Simulation summary

compound; symmetry; lab value; method; average volume per atom [Å^3/atom]
SbTe3; Im-3m; -; r²SCAN+rVV10; 31.4
KGaTe2; C2/c; -; r²SCAN+rVV10; 35.0
NbSi; Cmcm; -; DFT-r2SCAN; 15.3
CsBa2SiO4F; I4/mcm; -; DFT-r2SCAN; 17.6
RbK3O; P63/mmc; -; DFT-PBEsol; 52.3
RbErO2; R-3m; volume 16.66 Å³/atom (diffraction); r²SCAN0; 16.4
MgAl3GeN5; P21; -; DFT-PBEsol; 11.0
AgBS2; R3c; -; r²SCAN+rVV10; 18.2
V2ReTc; Fm-3m; -; DFT-r2SCAN; 13.7
Mo4TcSiB2; I4/mcm; -; DFT-r2SCAN; 12.4
Mg2InN; P63/mmc; -; DFT-r2SCAN; 17.0
Cu2ZnTiSe4; P-42m; -; DFT-r2SCAN; 21.9